* Pt4CoGe3 in I4/mmm: SOGGA magnetic moment 0.00 μB/atom
* NiCo in Pm-3m: LAK magnetic moment 1.35 μB/atom; vs lab value: Co0.5Ni0.5 (alloy, fcc, Fm-3m): saturation moment per atom 1.173 μB (298 K)
* HfVO4 in C2/m, +2.4% biaxial strain in the (001) plane, other dimensions held: PBEsol magnetic moment 0.17 μB/atom
* CrGa in P21: PBEsol (remark: doubtful: it relaxed to a cell whose proportions differ from the given one's by over 8%) magnetic moment 0.00 μB/atom
* In2Co4Y2La in C2/m: r²SCAN magnetic moment 0.57 μB/atom
* MnLiAgAsTe4 in I-4: r²SCAN magnetic moment 0.51 μB/atom
* Co2B in Fddd, spins alternating (100) planes: PBEsol magnetic moment 0.00 μB/atom; vs lab value: Co2B (I4/mcm): saturation moment per atom 0.5222 μB (single crystal, easy-axis spontaneous magnetization from Arrott-Belov plots)
* Ag6Co in R-3m: PBEsol magnetic moment 0.24 μB/atom
* GaCrCo2O6 in R3: PBEsol+SOC magnetic moment 0.30 μB/atom
* NbAu2Co in P4/mmm: PBEsol+SOC magnetic moment 0.42 μB/atom
* NpS2 in P4/nmm: HISS magnetic moment 1.30 μB/atom
* PtPd4Mn in C2/m, +3% biaxial strain in the (001) plane: mTASK magnetic moment 0.00 μB/atom
* Pd2Cr in Fmmm: rMGGAC magnetic moment 0.00 μB/atom
* LaErCu2Si2 in P-3m1: PBEsol magnetic moment 0.45 μB/atom
* RuNaO3 in R-3c: mTASK (remark: not the ground state; doubtful) magnetic moment 0.51 μB/atom
* Mn4MoTi3 in Fmmm: r²SCAN magnetic moment 0.16 μB/atom
* RuTlNaF6 in F-43m: r²SCAN magnetic moment 0.22 μB/atom
* NiPdMn2Sb2 in R3m: WC magnetic moment 1.34 μB/atom
* Cd2WVN4 in P-6m2, on the lattice of Cd2WMoN4: MS-B86bl magnetic moment 0.12 μB/atom
* GaFe6Ge in P4/mmm, -1.5% biaxial strain in the (001) plane: rSCAN magnetic moment 1.83 μB/atom
* CuPt5Co4 in P4/mmm, +2% biaxial strain in the (001) plane: HSE06 magnetic moment 1.03 μB/atom
* Mn3Nb2Ti in P4/mmm, +1.2% uniaxial strain along [001]: PBEsol magnetic moment 0.00 μB/atom
* PdCoFe10 in C2/m: HSE06 magnetic moment 2.60 μB/atom
* AlCo7 in Fm-3m: SCAN magnetic moment 1.38 μB/atom